Ga2TeSe (Ima2), +3% biaxial strain in the (001) plane, other dimensions held by r2SCAN -> theoretical band gap 0.49 eV; vs observed: GaTe0.5Se0.5 (alloy, monoclinic, C2/m): band gap 1.8 eV (nanostructure, photoluminescence)
Mo7Co6 (R-3m), +4.5% uniaxial strain along [1-100] by r²SCAN+SOC -> theoretical band gap 0.00 eV
MgCoAu2B (P4/mmm) by PBEsol+DMFT -> theoretical band gap 0.00 eV
LiAgC2 (P-6m2), +1.5% biaxial strain in the (0001) plane by HSE12 -> theoretical band gap 2.88 eV
Si2GeC3 (Cm) by r2SCAN -> theoretical band gap 1.98 eV
GeHfO3 (R3m) by HSE06 -> theoretical band gap 4.76 eV
Mn2Ta2CSi2 (I4/mmm) by HSEsol -> theoretical band gap 0.00 eV
C16H4Cl4N4 (P-1), at 4 GPa by LDA -> theoretical band gap 1.34 eV